Simulation summary

Compound  Space group  System  Functional  Remark  ω_max(Γ) [cm⁻¹]  measured
francium cesium iodide (FrCs3I4)  Cmmm  at the lattice parameters of FrCs3Br4  HSE  without LO-TO splitting  91  -
CdZn4Se4Te  Cm  at the lattice parameters of MgZn4Se4Te  GGA-PBEsol  without LO-TO splitting  225  -
SrLaZn3In  P3m1  -  HSE  without LO-TO splitting  171  -
Mn5Si  R32  -  GGA-PBEsol  without LO-TO splitting  404  -
h-BN  -  under uniaxial strain of -0.5% in the [11-20] direction  r²SCAN+rVV10  without LO-TO splitting  1377  unstrained BN (hexagonal, P63/mmc): highest zone-centre phonon = 1370 cm⁻¹ (Lorentz oscillator parameters from literature infrared data)
MgHg5S2Te4  P3m1  at a pressure of 6 GPa  SevenNet-l3i5+D3(BJ) (machine-learned potential)  without LO-TO splitting  388  -
Ga2SbSe4  I4/m  -  PET-OMAD-S (machine-learned potential)  without LO-TO splitting  275  -
Nb-Ru-Al compound NbRu5Al4  P4/mmm  -  PET-MAD-S 1.6 (machine-learned potential)  without LO-TO splitting  380  -
W3TiSe4Te4  Pmm2  -  r²SCAN+rVV10  without LO-TO splitting  303  -
Mo-Cu compound Mo3Cu  Pm-3n  -  MACE-MPA-0 (machine-learned potential)  without LO-TO splitting  201  -
MnGaP2O8  C2  at the lattice parameters of AlGaP2O8  PET-OMat-S (machine-learned potential)  without LO-TO splitting  1085  -
Nb-Mo-Ni compound Nb4Mo3Ni  Pmmm  -  HSE  without LO-TO splitting  265  -